formula & symmetry & system & lab value & theory & result \\
\hline
YScInN3 & #107 & (100)-plane biaxial strain: -2% & - & DFT (r2SCAN) & volume 13 Å³/atom \\
CaLa2CrO6 & R-3 & - & - & DFT (PBE) & density of states within about 0.2 eV of the Fermi level 0.575 states/eV per atom; spin polarisation near the Fermi level 100 %; largest spin moment on one atom 1.753 μB \\
HfGeSi2O8 & #119 & (001)-plane biaxial strain: -3% & - & PBE0 & calculated band gap 4.4 eV \\
Re2S3Te & #156 & - & - & DFT (PBE) & net moment 0.1 μB/atom \\
InGaAl4P6 & #21 & +0.75% uniaxial deformation along [010] & - & DFT (PBEsol) & longest distance from In to its first shell of neighbours 2.516 Å; mean transverse strain -0.251 % \\
InAl2Sb3 & P3m1 & - & - & GLLB-SC & hole mass (harmonic mean over directions) 0.140 m_e \\
SnGe3TeSe3 & #6 & - & - & rVV10 & lowest optical phonon at the zone centre (negative if imaginary) 18.93 cm⁻¹ \\
CuO2 & #63 & - & - & DFT (PBEsol) & density of states within about 0.2 eV of the Fermi level 0.957 states/eV per atom \\
VZrSSe3 & #156 & - & - & DFT (LDA) & density of states within about 0.2 eV of the Fermi level 0.464 states/eV per atom; spin polarisation near the Fermi level 65.09 %; largest spin moment on one atom 1.181 μB \\
InGa2Sb3 & #186 & - & - & PET-OMat-S (machine-learned potential) & shear modulus (Hill average) 22.60 GPa; Young's modulus (Hill average) 57.08 GPa; elastic constant C11 71.57 GPa; elastic constant C12 28.96 GPa; elastic constant C13 18.14 GPa; elastic constant C33 87.84 GPa \\
EuTiO3 & #140 & - & EuTiO3 (Pm-3m): volume = 11.91 Å³/atom (diffraction) & DFT (r2SCAN) & volume 12 Å³/atom \\
GaAlP2 & #31 & - & - & DFT (PBE) & density 3.156 g/cm³; mean distance to the nearest neighbour 2.380 Å; lattice constant a 3.885 Å; lattice constant b 6.726 Å; lattice constant c 6.390 Å; mean distance from the P site to its 4 nearest neighbours 2.384 Å \\